Computed values

Within r²SCAN, ZrTi₂N [Cmmm] is found to have a DOS within ~0.2 eV of EF of 0.415 states/eV per atom, a mean magnitude of the group velocity on the Fermi surface of 3.799 10⁵ m/s, a free-carrier plasma energy averaged over all directions of 3.510 eV and a (ρλ)_avg over directions of 18.71 10⁻¹⁶ Ω m².

Within AK13, Rb₂GaF₅ [P4/mmm] (in the K₂GaF₅ lattice) is found to have an average electronic part of the relative permittivity of 1.900, a directionally averaged long-wavelength refractive index of 1.379 and an optical anisotropy Δn (ne − no) of 0.025.

Within r²SCAN+rVV10+SOC, Y₂Zn [I4/mcm] is found to have a formation energy from the elements of -0.20 eV atom⁻¹.

ScPd5Al4 [P4/mmm] was studied in HISS, where its calculated VBM–CBM gap equals 0.00 eV.

Ti2CoIn [F-43m] was studied in HSEsol (remark: doubtful), where its magnetic moment per atom equals 0.51 μB/atom.

Within PBEsol0, KTaO₃ [Pm-3m] (+2.4% strain applied along the [001] axis) is found to have a calculated VBM–CBM gap of 4.15 eV. Experimentally, unstrained KTaO3 (Pm-3m) has a band gap of 3.5 eV (powder, diffuse reflectance).

Within GGA-PBEsol, ordered Cd₀.₂₅Zn₀.₇₅WO₄ [P2] (in the MgZn₃W₄O₁₆ lattice) is found to have a lowest optical phonon frequency at Γ (imaginary shown as negative) of 70.20 cm⁻¹, an average electronic part of the relative permittivity of 5.423 and a directionally averaged long-wavelength refractive index of 2.329.

AgBC₄N₄ [P-43m] (+2.25% strain along the [111] axis, no transverse cell relaxation) was studied in PET-MAD-S 1.6+D3(BJ) (machine-learned potential), where its E_strained − E_unstrained equals 1.488 meV/atom and its stress along the uniaxial loading direction (positive for tension) equals 1.180 GPa.

TaNb2Al [P4/mmm] was studied in MS0, where its volume equals 17.2 Å3/atom.

Au₂LiZn₄ [R-3m] was studied in GGA-PBEsol (remark: without LO-TO splitting), where its highest Γ-point phonon frequency equals 373 cm⁻¹.

LaGaOS₂ [Pca2₁] was studied in r²SCAN, where its formation energy from the elements equals -2.19 eV atom⁻¹.

Within r²SCAN, V4WRu [P4/mmm] is found to have a formation energy from the elements of -0.25 eV atom⁻¹.

Sc₂Ru₃Ga [Cmmm] was studied in HSE, where its lowest optical phonon frequency at Γ (imaginary shown as negative) equals 118.8 cm⁻¹.

AlSeH [P1] (in the GaSeH lattice) was studied in rVV10 (remark: doubtful), where its lowest optical phonon frequency at Γ (imaginary shown as negative) equals 39.60 cm⁻¹.

Within GGA-PBEsol, Mn2Co3Al [Cmmm] (+0.75% biaxial strain in the (100) plane) is found to have a DOS within ~0.2 eV of EF of 0.443 states/eV per atom, a spin polarization ratio near the Fermi energy of 88.53 %, a maximum spin magnetic moment on a single atom of 2.643 μB, an E_strained − E_unstrained of 1.699 meV/atom and a direction-averaged in-plane stress σip (positive for tension) of 3.235 GPa.

Na₂InYI₆ [R3] (in the Na₂InBiI₆ lattice) was studied in HSE (remark: without LO-TO splitting), where its highest Γ-point phonon frequency equals 160 cm⁻¹.